Calculations on Ga4InP2N2Sb (Cm) (pressure: 5 GPa) with rSCAN yield a calculated band gap of 0.00 eV. Calculations on Bi2Se3 (P31c) with HSE06 yield a calculated band gap of 1.31 eV. Experiment gives Bi2Se3 (quintuple-layer structure, R-3m) a band gap of 0.3 eV (ARPES). With mBJ, we obtain for Bi3InS6 (Cmc21) a calculated band gap of 2.18 eV. With TM, we obtain for Al2Ba2O5 (P4/mmm) a calculated band gap of 0.88 eV. With rev-vdW-DF2, we obtain for Mo2WTaSe8 (P-6m2) (under biaxial strain of +1.5% in the (0001) plane) a calculated band gap of 0.00 eV. With r2SCAN, we obtain for Pd5GeP (P4/mmm) (on the lattice of Pd5SnP) a calculated band gap of 0.00 eV. With BLYP, we obtain for FeCo7 (Pmmm) a calculated band gap of 0.00 eV. With rVV10, we obtain for C8H16N2O8S2 (P-1) (pressure: 6 GPa) (remark: doubtful: the cell isn't fully relaxed) a calculated band gap of 2.73 eV. Calculations on Pt2Ge (P6_3/mmc) with LDA yield a calculated band gap of 0.00 eV. With HSE06+D3(BJ), we obtain for C14H10P2 (P2_1/c) a calculated band gap of 2.95 eV. With vdW-DF3-opt2, we obtain for chalcopyrite AlCuSe2 (I-42d) a calculated band gap of 0.92 eV. Experiment gives it a band gap of 2.61 eV (diffuse reflectance). Calculations on InNa5F8 (R-3m) (R-3m symmetry prior to optimization) with HSE06 yield a calculated band gap of 6.71 eV. Calculations on 3R-InCuO2 ([0001], [11-20] shear strain component = +3.38%) with HSE06 yield a calculated band gap of 1.70 eV. With GW (G₀W₀@HSE06), we obtain for In2Al4As5P (P3m1) (on the lattice of Ga2Al4As5P) a calculated band gap of 1.84 eV. Calculations on Al7PAs2Sb4 (R3m) with r²SCANh yield a calculated band gap of 1.22 eV. With r²SCAN0, we obtain for RbBr3 (R-3m) (on the lattice of KBr3) a calculated band gap of 4.19 eV. With HSE06+D3(BJ), we obtain for CH4P2O (P-42_1m) (pressure: 3 GPa) a calculated band gap of 2.25 eV. Calculations on CO2 (Pnma) (pressure: 1.5 GPa) with HSE06+D3 yield a calculated band gap of 8.50 eV. Calculations on InAuGeSe4 (I-4) (lattice fixed to that of AgInGeSe4) with r²SCAN50 yield a calculated band gap of 3.64 eV. Calculations on cubic perovskite PbSnO3 (Pm-3m) with HSE06 yield a calculated band gap of 3.11 eV. When PbSnO3 (Fd-3m) is measured, the band gap is 2.8 eV (powder, UV-vis diffuse reflectance). With r2SCAN, we obtain for hexagonal FeMnGe (+1% [1-100] uniaxial strain) a calculated band gap of 0.00 eV. Calculations on Cu2USi2 (P4/nmm) with mBEEF yield a calculated band gap of 0.00 eV. In the lab, Cu2USi2 (I4/mmm) shows a band gap of 0 eV (a metal, no gap). With PBEsol, we obtain for Hg6PbMgSe8 (Pm) (remark: doubtful: the gap is so narrow that the bands may be crossed or inverted) a calculated band gap of 0.09 eV. With HSE06, we obtain for tetragonal tungsten bronze Nb5LaK2O15 (P4/mbm) (under biaxial strain of -3.6% in the (001) plane) a calculated band gap of 3.29 eV.